{"compound": "O3SrZr", "space_group": "Cmcm, No. 63", "method": "vdW-DF", "E_f [eV/atom]": -3.59, "measured": "O3SrZr (Pnma): formation enthalpy = -1767.3 kJ/mol, or -3.6634 eV/atom (298 K)"}
{"compound": "RuNiGeSi", "space_group": "Pm", "method": "MACE-MPA-0 (machine-learned potential)", "minimum optical phonon frequency ω_min at the Γ point (imaginary modes negative) [1/cm]": 108.5}
{"compound": "Fe6Ge6Sc", "space_group": "P6/mmm, No. 191", "system": "collinear AFM, moments changing sign from one (0001) plane to the next", "method": "GGA-PBE", "electronic density of states near the Fermi level (within about 0.4 eV) [states/eV per atom]": 0.747, "maximum local spin moment [Bohr magnetons]": 1.836, "total energy with respect to the ferromagnetically initialised solution [meV per Fe atom]": -22.34, "measured": "Fe6Ge6Sc (P6/mmm): ordered moment = 1.52 μB (for Fe, 2 K, powder neutron diffraction)"}
{"compound": "BiNbCl8", "space_group": "C2/m", "method": "PBE+D3(BJ)", "remark": "doubtful", "electron effective mass m* [m_e]": 0.70}
{"compound": "Ag3Al5Cu4", "space_group": "Cmm2, No. 35", "system": "at 10 gigapascals", "method": "GGA-PBEsol", "volume per atom [Å3/atom]": 13.8}
{"compound": "ReW3", "space_group": "Immm, No. 71", "system": "under uniaxial strain of -1.6% in the [010] direction", "method": "r2SCAN meta-GGA", "d_max from W to its first coordination shell [Å]": 2.764, "⟨ε⊥⟩ [%]": 0.487}
{"compound": "CrSiTe3", "system": "ultrathin sheet", "method": "HSE06 hybrid DFT", "maximum local spin moment [Bohr magnetons]": 3.441}
{"compound": "GeN4OSeSi3", "space_group": "P1, No. 1", "system": "biaxial ε∥ = +1.5%, (100) plane", "method": "r2SCAN meta-GGA", "strain-induced change in total energy [meV atom⁻¹]": 6.199, "average in-plane stress (tensile positive) [GPa]": 5.019}
{"compound": "HfO8SiTi2", "space_group": "Pmm2, No. 25", "system": "same cell size and shape as HfTi2GeO8", "method": "GGA-PBEsol", "remark": "without LO-TO splitting", "highest Γ-point phonon frequency [1/cm]": 799}
{"compound": "InN8ScY6", "space_group": "C2/m, No. 12", "system": "+2% biaxial (001) strain at constant perpendicular cell length", "method": "GGA-PBEsol", "electron effective mass m* [m_e]": 0.29}
{"compound": "HfVN2F2", "space_group": "Pm", "method": "RPBE", "electronic density of states near the Fermi level (within about 0.2 eV) [states/eV per atom]": 0.386, "spin polarisation near the Fermi level [%]": 100, "maximum local spin moment [Bohr magnetons]": 1.054}
{"compound": "BaHf2O6Pb", "space_group": "P4/mmm, No. 123", "method": "GGA-PBEsol", "calculated band gap Eg [eV]": 3.42}